Calculated properties

rVV10 run on Co2PdAl3 intermetallic (P4/mmm), neutral vacancy on the Co sublattice, 24-site supercell finished: electronic density of states near the Fermi level (within about 0.4 eV) = 0.490 states/eV per atom
DFT (r2SCAN) run on Sr4MgZn3 intermetallic (Pmm2) finished: electronic density of states near the Fermi level (within about 0.4 eV) = 0.850 states/eV per atom
DFT (PBEsol) run on Fe3Co2Ga3 (R3m), neutral Co-on-Fe antisite (next to 6 Co, 1 Fe and 7 Ga), 48-atom cell finished: electronic density of states near the Fermi level (within about 0.4 eV) = 0.818 states/eV per atom, total spin moment ms of the cell = 0.082 μB, maximum local spin moment = 2.658 μB
r²SCAN+rVV10+SOC run on HfZrNi2Ge4 (hafnium zirconium nickel germanide) (P4mm) finished: electronic density of states near the Fermi level (within about 0.4 eV) = 0.595 states/eV per atom
DFT (PBEsol) run on Ag2CdSiSe2Te2 (Fmm2), As substitutional on Te, substitution level 1/8 finished: electronic density of states near the Fermi level (within about 0.4 eV) = 0.162 states/eV per atom
DFT (PBEsol) run on TaVAl intermetallic (Imma), neutral vanadium antisite on the Ta site, 36-site supercell finished: electronic density of states near the Fermi level (within about 0.4 eV) = 0.856 states/eV per atom
WC run on Co3AuN (Pm-3m) finished: electronic density of states near the Fermi level (within about 0.4 eV) = 1.071 states/eV per atom, spin polarization near EF = -63.72 %, maximum local spin moment = 1.298 μB
hybrid DFT (HSE06) run on BaLaO (barium lanthanum oxide) (P4/nmm), neutral La antisite on the Ba site, 24-site supercell finished: electronic density of states near the Fermi level (within about 0.4 eV) = 0.904 states/eV per atom
DFT (PBEsol) run on La2Pt3NiSi4 (lanthanum platinum nickel silicide) (C222), Ge substitutional on Si (site 2 of 3), substitution level 1/12 finished: electronic density of states near the Fermi level (within about 0.4 eV) = 0.547 states/eV per atom
DFT (r2SCAN) run on Cr4VTe8 (chromium vanadium telluride) (P-3m1) finished: electronic density of states near the Fermi level (within about 0.4 eV) = 0.433 states/eV per atom, spin polarization near EF = 63.32 %, maximum local spin moment = 3.449 μB
hybrid DFT (HSE06) run on hexagonal tantalum diboride, Ce substitutional on Ta, doped with 25% cerium finished: electronic density of states near the Fermi level (within about 0.4 eV) = 0.308 states/eV per atom
DFT (r2SCAN) run on TiWRu6Al4 (Pmmm) finished: electronic density of states near the Fermi level (within about 0.4 eV) = 0.448 states/eV per atom
GAM run on HfZr2MoN4 (hafnium zirconium molybdenum nitride) (P3m1) finished: electronic density of states near the Fermi level (within about 0.4 eV) = 0.553 states/eV per atom
DFT (PBEsol) run on V5Au intermetallic (Cmmm), Pd substitutional on Au, substitution level 1/4 finished: electronic density of states near the Fermi level (within about 0.4 eV) = 1.021 states/eV per atom
DFT (r2SCAN) run on VMo7 (R-3m) finished: electronic density of states near the Fermi level (within about 0.4 eV) = 0.526 states/eV per atom
hybrid DFT (HSE06) run on CrB-type niobium monoboride (Cmcm) finished: electronic density of states near the Fermi level (within about 0.4 eV) = 0.200 states/eV per atom
DFT (r2SCAN) run on θ-tantalum mononitride (P-6m2), H substitutional on N, substitution level 1/18 finished: electronic density of states near the Fermi level (within about 0.4 eV) = 0.206 states/eV per atom
hybrid DFT (HSE06) run on La2Pd6BSn (C2/m), neutral interstitial La, 30-site supercell finished: electronic density of states near the Fermi level (within about 0.4 eV) = 0.335 states/eV per atom
DFT (LDA) run on V4Mo2MnFe intermetallic (Pmm2) (remark: doubtful: the average over energy may be far from the value at the Fermi level itself, and can even change the other way) finished: electronic density of states near the Fermi level (within about 0.4 eV) = 0.782 states/eV per atom
hybrid DFT (HSE06) run on rock-salt TiC (Fm-3m), Lu substituting for Ti, 1 in 16 finished: electronic density of states near the Fermi level (within about 0.4 eV) = 0.114 states/eV per atom
DFT (PBEsol) run on WMoSiGe3 (Amm2), neutral Si antisite on the W site, 36-site supercell finished: electronic density of states near the Fermi level (within about 0.4 eV) = 0.307 states/eV per atom
DFT (r2SCAN) run on Ta5Mo4Fe intermetallic (P4/mmm), neutral vacancy on the Mo sublattice (8-fold site), 40-site supercell finished: electronic density of states near the Fermi level (within about 0.4 eV) = 0.747 states/eV per atom, spin polarization near EF = 5.86 %, total spin moment ms of the cell = 3.603 μB, maximum local spin moment = 1.836 μB
DFT (r2SCAN) run on FeCo2Ga intermetallic (P4/mmm), neutral Co antisite on the Fe site, 32-site supercell finished: electronic density of states near the Fermi level (within about 0.4 eV) = 0.511 states/eV per atom, spin polarization near EF = -26.89 %, total spin moment ms of the cell = 41.47 μB, maximum local spin moment = 3.015 μB
DFT (r2SCAN) run on NiPt5Al2 intermetallic (I4/mmm) finished: electronic density of states near the Fermi level (within about 0.4 eV) = 0.514 states/eV per atom, spin polarization near EF = -28.11 %, modulus of rigidity (Hill average) = 108.6 GPa, E_VRH = 282.6 GPa, maximum local spin moment = 0.831 μB, Poisson's ratio νH in the Hill approximation = 0.301
HSE12 run on PtTe2 (P-3m1), In substituting for Pt, 1 in 9 finished: electronic density of states near the Fermi level (within about 0.4 eV) = 0.162 states/eV per atom
DFT (LDA) run on LaCuO3 (lanthanum copper oxide) (R-3c), Ca substitutional on La, substitution level 1/8 finished: electronic density of states near the Fermi level (within about 0.4 eV) = 0.245 states/eV per atom
HSE03 run on Pt7Ni5 intermetallic (P2/m), neutral vacancy on the Ni sublattice (next to 6 Ni and 6 Pt), 24-site supercell (remark: doubtful: the cells may be in different spin or electronic states, so their differences needn't come from the stated change) finished: electronic density of states near the Fermi level (within about 0.4 eV) = 0.465 states/eV per atom, spin polarization near EF = -18.90 %, total spin moment ms of the cell = 14.83 μB, maximum local spin moment = 1.401 μB
vdW-DF2 run on MnCoGe (manganese cobalt germanide) (P31m) finished: electronic density of states near the Fermi level (within about 0.4 eV) = 0.765 states/eV per atom, spin polarization near EF = -25.00 %, maximum local spin moment = 2.955 μB [observed: MnCoGe (hexagonal Ni2In-type, P63/mmc): ordered moment 2.4 μB (for Mn, NMR)]
hybrid DFT (HSE06) run on TaPtS2Se2 (P3m1), Fe substitutional on Ta, substitution level 1/4 finished: electronic density of states near the Fermi level (within about 0.4 eV) = 0.141 states/eV per atom
SOGGA run on CoAg2Cu intermetallic (Pmm2) finished: electronic density of states near the Fermi level (within about 0.4 eV) = 0.918 states/eV per atom, spin polarization near EF = -66.30 %, maximum local spin moment = 1.723 μB
DFT (LDA) run on Pt6AgIn (P4/mmm), neutral In vacancy, 32-atom cell finished: electronic density of states near the Fermi level (within about 0.4 eV) = 0.874 states/eV per atom
DFT (r2SCAN) run on Ta11TiSn2Pb2 (C2) finished: electronic density of states near the Fermi level (within about 0.4 eV) = 0.935 states/eV per atom, energy relative to the composition-weighted average of Ti6SnPb and Ta6SnPb in their F4132 forms = 4.653 meV per atom